Calculated properties

1. Sb₂SeTe₂ (space group R3m): HSE06 with spin-orbit coupling HSE06+SOC band gap 0.20 eV, HSE06 spin-splitting energy ΔE at the VBM 67 meV, Rashba parameter at the valence band maximum (HSE06) 0.68 eV Å, HSE06 share of the spin texture along one axis near the VBM 50 %, overall uniaxial spin fraction at the valence band maximum in HSE06 50 %, CBM spin splitting (HSE06) 46 meV [lab value: Sb2SeTe2 (alloy, R-3m): band gap 0.42 eV (98 K, FTIR)]
2. AuSbSe (space group Pca2₁): HSE06 with spin-orbit coupling HSE06+SOC band gap 0.46 eV, HSE06 spin-splitting energy ΔE at the VBM 150 meV, CBM spin splitting (HSE06) 102 meV, valley splitting at the valence band maximum (HSE06) 150 meV, difference between the minimum direct gap and the fundamental gap (HSE06+SOC) 0.12 eV
3. GaPRu₃Si (space group P2₁2₁2₁): HSE06 with spin-orbit coupling HSE06+SOC band gap 0.58 eV, HSE06 spin-splitting energy ΔE at the VBM 72 meV, CBM spin splitting (HSE06) 52 meV, valley splitting at the valence band maximum (HSE06) 72 meV, difference between the minimum direct gap and the fundamental gap (HSE06+SOC) 0.04 eV
4. Ga9Sb7H2Te2 (space group Amm2): HSE06 with spin-orbit coupling HSE06+SOC band gap 1.10 eV, HSE06 spin-splitting energy ΔE at the VBM 18 meV, Rashba parameter at the valence band maximum (HSE06) 0.90 eV Å, HSE06 share of the spin texture along one axis near the VBM 100 %, overall uniaxial spin fraction at the valence band maximum in HSE06 100 %, CBM spin splitting (HSE06) 5 meV